{"compound": "C2HfSi", "space_group": "No. 186", "system": "biaxial ε_∥ = -0.8%, (0001) plane", "method": "optB88-vdW", "average electron effective mass [m0]": 0.31}
{"compound": "BiS6Sb3", "system": "2D form, uniaxially strained in-plane by +0.5%, normal to a shortest lattice vector", "method": "PBE", "remark": "doubtful", "CBM depth below vacuum [eV]": 3.9}
{"compound": "GeMg2O6Sn", "space_group": "No. 9", "system": "biaxial ε_∥ = +0.5%, (100) plane", "method": "r²SCAN", "lattice parameter along the a axis [angstrom]": 10.90, "b lattice parameter [angstrom]": 9.151, "lattice parameter c [angstrom]": 5.578, "theoretical density [g/cc]": 4.365, "average nearest-neighbor distance [angstrom]": 1.869, "shortest Ge–neighbor distance in the first coordination shell [angstrom]": 1.741}
{"compound": "InGaS3", "space_group": "R3c", "method": "HSE06@PBE", "remark": "doubtful: the step to a band edge, which was taken from another method's bands, may not hold here", "calculated minimum direct energy gap [eV]": 1.080, "lab value": "InGaS3 (P61): band gap = 2.73 eV (imaging spectroscopic ellipsometry)"}
{"compound": "MoReS2Se2", "space_group": "No. 187", "system": "biaxial ε_∥ = +1%, (0001) plane", "method": "PBE", "calculated VBM–CBM gap [eV]": 0.0}
{"compound": "CuH12N2O6Si", "space_group": "No. 2", "method": "r2SCAN+D3(BJ)", "reciprocal of the direction-averaged inverse hole effective mass [m0]": 1.896, "maximum local spin moment [Bohr magnetons]": 0.641}
{"compound": "TiIr2NiSi4", "space_group": "Pm", "method": "r2SCAN+rVV10", "near-Fermi-level density of states (DOS, window half-width ≈ 0.2 eV) [states/eV per atom]": 0.480}
{"compound": "AlCoIrTi", "space_group": "No. 47", "method": "PBEsol", "atomic volume [Å³ per atom]": 13}
{"compound": "Ge3HfO8", "space_group": "Immm", "method": "PBEsol", "lattice parameter along the a axis [angstrom]": 5.964, "b lattice parameter [angstrom]": 6.345, "lattice parameter c [angstrom]": 6.487, "theoretical density [g/cc]": 7.095, "average nearest-neighbor distance [angstrom]": 1.911, "shortest O–neighbor distance in the first coordination shell [angstrom]": 1.881}
{"compound": "MoSe2Te2V", "system": "2D form, at the lattice parameters of WMoSe2Te2", "method": "PBE", "average nearest-neighbor distance [angstrom]": 2.578, "distance between the outermost atomic planes [angstrom]": 3.747, "average V-site bond length (6 nearest neighbors) [angstrom]": 2.608}
{"compound": "CdTe2", "space_group": "No. 205", "method": "MACE-MPA-0+D3(BJ) (machine-learned potential)", "atomic volume [Å³ per atom]": 30}
{"compound": "CdErInY", "space_group": "No. 216", "method": "PET-OMat-S (machine-learned potential)", "atomic volume [Å³ per atom]": 26}
{"compound": "GeO4Si", "space_group": "No. 65", "method": "PET-MAD-S 1.6+D3(BJ) (machine-learned potential)", "atomic volume [Å³ per atom]": 8}
{"compound": "Al3N4Sc", "space_group": "No. 221", "system": "at 12 GPa", "method": "r²SCAN", "ε(0)": 27, "lab value": "Sc0.25Al0.75N (alloy, wurtzite, P63mc): static permittivity = 22 (film, along c, 300 K, capacitance-voltage)"}
{"compound": "Ge5Si", "space_group": "No. 44", "system": "-2% uniaxial strain parallel to [100]", "method": "Tersoff (force field)", "remark": "without LO-TO splitting", "highest phonon wavenumber at q = 0 (without LO–TO splitting) [cm^-1]": 431}
{"compound": "O8SiSn2Ti", "space_group": "No. 119", "method": "PBEsol", "atomic volume [Å³ per atom]": 11}
{"compound": "rubidium tetrachloroplatinate(II)", "space_group": "No. 123", "method": "revPBE", "average electron effective mass [m0]": 1.26}
{"compound": "1T-chromium disulfide", "system": "+2.4% uniaxial strain parallel to [1-100]", "method": "SCAN", "magnetization M [μB/atom]": 0.7}
{"compound": "ZnCuRh4O8", "space_group": "F-43m", "system": "-2.4% biaxial strain in the (111) plane", "method": "PBE+U", "near-Fermi-level density of states (DOS, window half-width ≈ 0.4 eV) [states/eV per atom]": 0.384, "strain energy [meV/atom]": 9.915, "mean in-plane stress σ_∥ (positive = tensile) [GPa]": -5.553}
{"compound": "titanium monoaluminide", "space_group": "No. 187", "method": "EAM (force field)", "atomic volume [Å³ per atom]": 17}
{"compound": "Ba2O6SnZr", "space_group": "No. 123", "system": "biaxial ε_∥ = +2.4%, (001) plane", "method": "HSE06@PBE", "calculated VBM–CBM gap [eV]": 3.8, "lab value": "unstrained BaZr0.5Sn0.5O3 (alloy, Pm-3m): band gap = 4.2 eV (UV-vis diffuse reflectance at room temperature)"}
{"compound": "ZrTiO4", "space_group": "C2/m", "method": "rigid-ion Morse (force field)", "atomic volume [Å³ per atom]": 13}
{"compound": "ZrMoP2", "space_group": "Imm2", "method": "r²SCAN", "near-Fermi-level density of states (DOS, window half-width ≈ 0.2 eV) [states/eV per atom]": 0.232, "mean carrier speed at the Fermi energy [10⁵ m/s]": 2.768}
{"compound": "AlC2Ta3 MAX phase", "system": "+1% uniaxial strain parallel to [0001]", "method": "r²SCAN", "near-Fermi-level density of states (DOS, window half-width ≈ 0.4 eV) [states/eV per atom]": 0.168, "strain energy [meV/atom]": 1.268, "uniaxial tensile stress (negative in compression) [GPa]": 3.271}